First-principles data

ZrNpO4 [I41/amd] was studied in DFT-HSE06, where its calculated bandgap energy equals 3.24 eV. Within DFT-HSE06, BeCuSCl [R3m] is found to have a calculated bandgap energy of 4.15 eV. Within diffusion Monte Carlo on cohesion (with LDA's fixed nodes), AlB3C3 [R-3c] is found to have a DMC atomization energy per atom of 6.38 eV per atom. Within r2SCAN+rVV10, Ru3Te5 [Cmc21] (remark: the magnetic order is undecided) is found to have a maximum local magnetic moment of 0.42 μ_B, a saturation magnetisation μ_0M_s of 0.01 T, a magnitude of the spin polarisation of the Fermi-level density of states of 13 % and a magnetic energy difference ΔE = E_other − E_FM (lowest-energy other order) of 1 meV per magnetic atom. Within r2SCAN+U, SrMnO4B [Pnma] (remark: the magnetic order is undecided) is found to have a total magnetic moment per atom of 0.57 μ_B/atom. Sc6V6C2NH [Ima2] was studied in DFT-r2SCAN (remark: the magnetic order is undecided), where its total magnetic moment per atom equals 0.04 μ_B/atom. Within r2SCAN+rVV10, Rh2SbTe6 [P-3m1] is found to have a total magnetic moment per atom of 0.00 μ_B/atom. Within DFT-PBEsol, NiAs-type MgTe (compare: structure) is found to have a volume calculated with the PBEsol functional of 25.77 A^3/atom and a PBEsol formation enthalpy ΔH_f at 0 K of -0.843 eV per atom. Experiment gives MgTe (P63mc) a volume of 33.00 Å³/atom (diffraction). Experiment gives MgTe (phase not stated) a formation enthalpy of -50 kcal/mol (298 K). Be4Mn4Nb3Sc [P-4m2] was studied in DFT-r2SCAN, where its total magnetic moment per atom equals 0.00 μ_B/atom. Sn2Al3Nb15 [P42/m] was studied in DFT-r2SCAN, where its total magnetic moment per atom equals 0.00 μ_B/atom. Ir5Mo4Ge [P2/m] (without spin polarization) was studied in DFT-r2SCAN, where its average volume per atom equals 14.7 A^3/atom. NiAuNO5 [P1] was studied in r2SCAN+rVV10, where its average volume per atom equals 12.7 A^3/atom.